Calculated properties

[r2SCAN] Ba16Al31AsO64 in P1, #1: E_f = -3.27 eV per atom
[r2SCANh] Al7W8TcO32 in Cm, #8 (remark: the magnetic order is undecided): magnetization M = 0.04 Bohr magnetons per atom
[r2SCAN] TiVGaC in P63mc, #186: magnetization M = 0.00 Bohr magnetons per atom
[r2SCAN+rVV10] BaPb2(CO3)2F2 in R-3m: G = 28 GPa, Young's modulus (Y) = 72 GPa
[r2SCAN] SrO3 in Aea2, #41, (001) facet (remark: may be polar): E_surf = 0.98 J m-2
[r2SCAN] V3MnIr4 in Cmmm, #65, (001) facet: E_surf = 2.88 J m-2
[r2SCAN+U] Co8O2(TeO6)(AsO4)2 in Cmce: atomic volume = 11.3 Å³/atom; vs experimental value: volume = 11.23 Å³/atom (diffraction)
[r2SCAN] Na2MgSiO4 in Pc: E_f = -2.68 eV per atom
[r2SCAN] Ca2Pt2Al in C2/c: atomic volume = 21.3 Å³/atom
[the study of a defect (r2SCAN, along one configuration coordinate)] Cu2ZnSiTe3S in Cm, #8, Sb atom occupying a Te lattice site: Huang-Rhys factor of the defect = 4.4, room-temperature linewidth of the acceptor emission band = 0.19 eV
[a fit to the RPA's screening (on r2SCAN's bands)] rhombohedral barium titanate in R3m, #160: screening wave vector = 1.45 Å⁻¹
[r2SCAN0] Ca8Pt7SiF48 in R-3: atomic volume = 14.6 Å³/atom
[r2SCAN+rVV10] Cu2CdSnTe2S2 in C2, (100) surface: E_surf = 0.41 J m-2
[r2SCAN+rVV10] BeSiSb2 in I-42d, #122: E_f = 0.04 eV per atom
[r2SCAN] CaIrCu in Imma, (110) surface: E_surf = 1.40 J m-2
[HSE06] In5P3Te3 in Pmm2, #25: calculated lowest direct bandgap = 0.30 eV, bandgap calculated with spin–orbit coupling (SOC) = 0.28 eV, ρ = 5.24 g/cm^3, formation energy ΔEcp relative to the most competing phases = 22 meV atom⁻¹
[HSE06 with spin-orbit coupling where it matters, over all directions] alpha-quartz-type gallium arsenate: average electron effective mass = 0.43 m_0
[LDA] Sc4Mg3Cu in P4/mmm, #123: magnetization M = 0.00 Bohr magnetons per atom
[r2SCAN] Mg2C3 in C2/m: G = 69 GPa, Young's modulus (Y) = 172 GPa
[the study of a defect (r2SCAN, against HSE06's band edges)] Cd5ZnO6 in C2/m, #12, interstitial Na atom: formation energy of the defect with the Fermi level at mid-gap, under growth conditions that favour it = 0.86 eV, energy to form the interstitial from its elemental reservoir at a mid-gap Fermi level = -0.16 eV
[r2SCAN] Sr5O4 in I4/m, #87: bulk modulus B0 = 68 GPa
[r2SCAN] NdNiGe2 in Cmcm, #63, (131) facet, non-spin-polarized: WF = 3.92 eV
[r2SCAN] L12 NbRu3: G = 134 GPa, Young's modulus (Y) = 349 GPa
[r2SCAN+rVV10] V5B6 in Cmmm, #65, (101) facet: E_surf = 3.69 J m-2